{"compound": "Al3 Ir2 Pd1 Zr3", "space_group": "P-62m, No. 189", "method": "PBEsol", "volume [Å^3/atom]": 17.1}
{"compound": "La2 Li1 O6 Ru1", "space_group": "C2/m, No. 12", "system": "-1.2% biaxial strain in the (001) plane", "method": "HSE06", "volume [Å^3/atom]": 11.9, "measured": "unstrained La2 Li1 O6 Ru1 (P21/c): volume 12.20 Å³/atom (diffraction)"}
{"compound": "Ca2Cu3Ga", "space_group": "R-3m", "method": "r²SCAN+rVV10", "enthalpy of formation [eV atom⁻¹]": -0.20}
{"compound": "In1 Ni2", "space_group": "Pnma, No. 62", "method": "PET-OMat-S (machine-learned potential)", "Hill shear modulus [GPa]": 47.86, "aggregate Young's modulus Y (VRH) [GPa]": 128.8, "VRH Poisson's ratio": 0.346, "polycrystalline longitudinal elastic wave velocity v_l [km s⁻¹]": 4.680, "v_t (polycrystal) [km s⁻¹]": 2.273, "Debye temperature (elastic) [K]": 316.5}